{"compound": "rhombohedral Bi2FeNiO6", "space_group": "R3", "system": "under uniaxial strain of +0.75% in the [0001] direction", "method": "PBEsol", "volume [Å³ per atom]": 11.4}
{"compound": "tetragonal CuBiOTe", "space_group": "P4/nmm", "system": "biaxially strained by +0.5% in the (001) plane", "method": "MS2", "remark": "doubtful", "density of states within about 0.2 eV of the Fermi level [states/eV per atom]": 0.071}
{"compound": "Sn2Cu5Te7", "space_group": "C2", "method": "PBEsol", "volume [Å³ per atom]": 27.3}
{"compound": "B2 GdAg", "method": "r2SCAN+rVV10", "volume [Å³ per atom]": 23.9, "experiment": "volume 24.37 Å³/atom (diffraction)"}
{"compound": "ilmenite lithium metaniobate", "system": "under an applied pressure of 12 GPa", "method": "PBEsol", "calculated band gap [eV]": 3.86, "experiment": "LiNbO3 (R3c) at ambient pressure: optical gap 3.78 eV (single crystal, indirect, non-reduced crystal, optical absorption)"}
{"compound": "bismuth sulphide", "system": "two-dimensional structure, +3% uniaxial strain along the shortest lattice vector", "method": "LDA", "electron effective mass [electron masses]": 0.14}
{"compound": "NbP", "space_group": "I41md", "system": "+1% uniaxial strain along [001]", "method": "PBEsol", "lattice constant a [Å]": 3.310, "lattice constant c [Å]": 11.40, "density [g/cm³]": 6.588, "mean distance to the nearest neighbour [Å]": 2.523, "shortest distance from Nb to its first shell of neighbours [Å]": 2.523, "longest distance from Nb to its first shell of neighbours [Å]": 2.524, "experiment": "unstrained NbP (tetragonal, I41md): density 6.5 g/cm³ (298 K); unstrained NbP (β, NbAs type, I41md): a = 3.334, c = 11.378 Å"}
{"compound": "PtNi7", "space_group": "C2/m", "method": "PBEsol", "magnetic moment [μB per atom]": 0.60}
{"compound": "B2 AuZn", "space_group": "Pm-3m", "system": "biaxially strained by -1% in the (001) plane", "method": "PET-MAD-S 1.6 (machine-learned potential)", "remark": "without LO-TO splitting", "highest zone-center phonon [cm⁻¹]": 136}
{"compound": "cubic tungsten silicide", "space_group": "Fm-3m", "method": "WC", "volume [Å³ per atom]": 16.8, "experiment": "WSi2 (I4/mmm): volume 13.48 Å³/atom (diffraction)"}
{"compound": "lonsdaleite (C)", "space_group": "P63/mmc", "method": "CHGNet 0.3.0 (machine-learned potential)", "bulk modulus [GPa]": 341, "experiment": "C (diamond, Fd-3m): bulk modulus 442 GPa (isothermal)"}
{"compound": "Al3PAsSb", "space_group": "P3m1", "system": "at 6 GPa", "method": "PBE", "remark": "doubtful: the gap is so narrow that the bands may be inverted", "electron effective mass [electron masses]": 0.33}
{"compound": "Pd3P2S8", "space_group": "P-3m1", "method": "rev-vdW-DF2", "electron effective mass [electron masses]": 1.04}
{"compound": "Si3C2Ge", "space_group": "Imm2", "method": "PET-OMat-S (machine-learned potential)", "formation energy [eV per atom]": 0.10}
{"compound": "moly disulfide", "system": "two-dimensional structure, +1.6% in-plane uniaxial strain perpendicular to the shortest lattice vector", "method": "PBEsol", "electron affinity [eV]": 4.23}
{"compound": "ceria (CeO2)", "space_group": "Fm-3m", "system": "-0.5% biaxial strain in the (001) plane", "method": "PET-OMat-S+D3(BJ) (machine-learned potential)", "volume [Å³ per atom]": 13.3, "experiment": "unstrained CeO2 (Fm-3m): volume 13.20 Å³/atom (diffraction)"}
{"compound": "cubic WReO6", "space_group": "Fm-3m", "method": "PET-OMat-S (machine-learned potential)", "volume [Å³ per atom]": 14.0}
{"compound": "NbAlC2", "space_group": "P3m1", "method": "PBE", "density of states within about 0.2 eV of the Fermi level [states/eV per atom]": 0.158, "mean Fermi velocity [10⁵ m/s]": 4.152, "Drude plasma energy (in the basal plane) [eV]": 2.359, "Drude plasma energy (along c) [eV]": 2.190, "resistivity times mean free path, ρλ (mean over directions) [10⁻¹⁶ Ω m²]": 39.86, "resistivity times mean free path, ρλ (in the basal plane) [10⁻¹⁶ Ω m²]": 36.34}
{"compound": "monoclinic Ge3Si3N8", "space_group": "Pm", "system": "under uniaxial strain of -1% in the [001] direction", "method": "PET-OMAD-S+D3(BJ) (machine-learned potential)", "energy relative to the unstrained cell [meV/atom]": 0.772, "uniaxial stress, positive in tension [GPa]": -2.205}
{"compound": "Al6Se5S", "space_group": "Cm", "method": "PBE+D3(BJ)", "calculated band gap [eV]": 1.18}
{"compound": "trigonal In2PAs", "space_group": "P3m1", "method": "PBE", "volume [Å³ per atom]": 28.0}
{"compound": "orthorhombic ZrTi3V2N6", "space_group": "Pmm2", "method": "LDA", "density of states within about 0.4 eV of the Fermi level [states/eV per atom]": 0.560}
{"compound": "wurtzite mercury(II) telluride", "system": "biaxially strained by +0.75% in the (11-20) plane", "method": "LDA", "lowest optical phonon at the zone centre (negative if imaginary) [cm⁻¹]": 18.64}
{"compound": "trigonal WMoS2Te2", "space_group": "P3m1", "system": "shear strain of +2.25% between the [1-100] and [0001] directions", "method": "optB88-vdW", "energy relative to the unstrained cell [meV/atom]": 0.463, "shear stress [GPa]": 0.306}